- Y₂Ag₂ZrTiS₈ (C2/m): SCAN+rVV10 ΔEf -1.6 eV atom⁻¹
- CaAlBSnO₆ (R3): PET-OMat-S (machine-learned potential) atomic volume 12 Å³ per atom
- Hg₂Zn₆SeSTe₆ (Cm): HSE06 hybrid DFT atomic volume 29 Å³ per atom
- BaSrCo₄P₈ (P4/mmm), biaxially strained by +1% in the (001) plane: PBEsol+DMFT maximum long-time d-shell magnetic moment in the paramagnetic phase 0.187 μB, max. instantaneous d moment 1.361 μB, quasiparticle mass enhancement 1.286
- C3H6N6O5 (P21/c): r2SCAN+D3(BJ) atomic volume 9 Å³ per atom; vs lab value: volume 9.64 Å³/atom (173 K, diffraction)
- Sr₄PbTe₅ (I4/mmm): TASK electron band mass 0.21 mₑ
- RbYBiH (R3m): r2SCAN meta-GGA (remark: doubtful) electron band mass 1.56 mₑ
- Mg₂CdPbSeTe₃ (Pm): EV93 calculated Eg (direct) 2.003 eV
- La₂TaNbO₈ (C2), +1.6% (100) biaxial strain, out-of-plane dimension fixed: r2SCAN meta-GGA (remark: doubtful) hole effective mass (harmonic mean over directions) 1.796 mₑ
- AgSnGe₂Te₄ (P2/m), ε_[010] = +1.5%, uniaxial: r2SCAN meta-GGA maximum first-shell Te–neighbour separation r_max 3.082 angstrom
- RuNiCu (Imm2), at 2.5 GPa: SCAN density of states within about 0.2 eV of the Fermi energy 1.322 states/eV per atom, average Fermi velocity 2.234 10⁵ m/s
- In₂Ge₅ (R3̄m): DFT (PBEsol) (remark: doubtful) density of states within about 0.2 eV of the Fermi energy 0.413 states/eV per atom